DFT results

TiK6F12 (R-3) by DFT (r2SCAN) -> EFG tensor eigenvalue V_zz for K -1.96 ×10²¹ V/m², EFG asymmetry (K) 0.83, magnitude of C_Q(K) 2.86 MHz, highest pure quadrupole resonance frequency of potassium 1.59 MHz, EFG tensor eigenvalue V_zz for Ti 1.21 ×10²¹ V/m², EFG asymmetry (Ti) 0.00
C30H34P2S2 (P1) by r2SCAN+rVV10 -> volume per atom 9.8 Å³/atom
K5Cs2O2Cl3 (I4/mmm) by r2SCAN+rVV10 -> electron DOS effective mass 0.45 m_e, effective density of states at the conduction band edge at 300 K 7.7e+18 per cm³, energy difference between the first and second conduction bands 0.50 eV, effective mass of a hole (m*_h) 2.0 m_e, valence-band density-of-states effective mass 5.2 m_e, valence-band effective DOS at 300 K 3e+20 per cm³
HgAs2 (C2/m) by r2SCAN+rVV10 (remark: elastically unstable) -> elastic tensor component C44 -2.7 GPa, elastic tensor component C55 9.3 GPa, elastic tensor component C66 7.4 GPa, elastic tensor component C15 3.2 GPa, elastic tensor component C25 2.5 GPa, elastic tensor component C35 2.2 GPa
BiZr3N (Cmcm) by DFT (r2SCAN) -> Zr–N nearest-neighbor distance 2.27 angstrom, Zr–Bi nearest-neighbor distance 3.00 angstrom
YGe3 (Cmcm) by DFT (r2SCAN) -> width of the hyperbolic region 0.00 eV, mean imaginary dielectric constant ε₂ due to interband transitions at wavelengths of 800 to 2500 nm 42
LiP (P212121) by DFT (r2SCAN) -> volume per atom 16.0 Å³/atom; vs experiment: LiP (P21/c): volume 15.58 Å³/atom (diffraction)
BiAg2O3 (Pnn2) by DFT (r2SCAN) -> elastic tensor component C44 18.7 GPa, elastic tensor component C55 2.4 GPa, elastic tensor component C66 19.4 GPa
Al2Na2Sb3 (P21/c) by r2SCAN + spin-orbit coupling -> VB spin splitting 0.00 meV, linear spin-splitting coefficient for holes 0.00 eV Å, spin splitting of the conduction band 0.00 meV, spin-splitting coefficient α_CB 0.00 eV Å
InRbS2 (C2/c) by hybrid DFT (HSE06) -> theoretical min. direct gap 3.28 eV, theoretical energy gap including spin-orbit interaction 3.26 eV
LaMg10Ag2 (Fmmm) by DFT (r2SCAN) -> width of the hyperbolic region 0.00 eV, mean imaginary dielectric constant ε₂ due to interband transitions at wavelengths of 800 to 2500 nm 54
Ni3Fe2La (P6/mmm) by DFT (r2SCAN) -> intraband plasma frequency 3.66 eV, square root of the mean-square Fermi velocity 4.40 ×10⁵ m/s, figure of merit ρ_0λ 18.7 ×10⁻¹⁶ Ω m², lowest Drude plasma frequency 3.19 eV, ω_p,max 4.46 eV, figure of merit ρλ along the optimal transport axis 13.5 ×10⁻¹⁶ Ω m²